DFT results

Ti₆Ga₂BC (space group #12)
functional: HSE06
B0: 152 GPa

MoIr₇ (space group #225)
functional: r2SCAN
near-Fermi-level density of states (DOS, window half-width ≈ 0.2 eV): 0.772 states/eV per atom

ZrRuTe (space group F-43m)
functional: PBEsol
volume per atom: 20.4 Å3/atom

Ga₃B₂As₅ (space group #44)
functional: r2SCAN
volume per atom: 18.8 Å3/atom

zinc-blende mercury(II) selenide
functional: PET-MAD-S 1.6 (machine-learned potential)
volume per atom: 29.8 Å3/atom
experiment: volume = 28.15 Å³/atom (diffraction)

VB₃ (space group #12)
functional: r2SCAN
volume per atom: 7.7 Å3/atom

Zr₄RuCu (space group #65), +0.5% (100) biaxial strain
functional: HSE06
remark: without LO-TO splitting
top zone-centre optical mode: 233 cm^-1

Ta₃Pd₂ (space group #139), -1% (001) biaxial strain
functional: SevenNet-0 (machine-learned potential)
remark: without LO-TO splitting
top zone-centre optical mode: 179 cm^-1

HfCuGe (space group #194)
functional: r2SCAN
softest optical mode frequency at q = 0 (negative if unstable): 71.04 cm^-1

KCu₂As₂ (space group #139)
functional: PBEsol
E_form: -0.20 eV per atom

Mg₄SSe₃ (space group #221), external pressure of 9 GPa
functional: r2SCAN
softest optical mode frequency at q = 0 (negative if unstable): 76.51 cm^-1
mean phonon thermal conductivity κph at a temperature of 300 K: 19.78 W/m-K
average κL at 300 K (isotopically pure): 20.61 W/m-K

Ba₂Ta₂Se₂OF₂ (space group #139)
functional: MACE-MPA-0 (machine-learned potential)
remark: without LO-TO splitting
top zone-centre optical mode: 388 cm^-1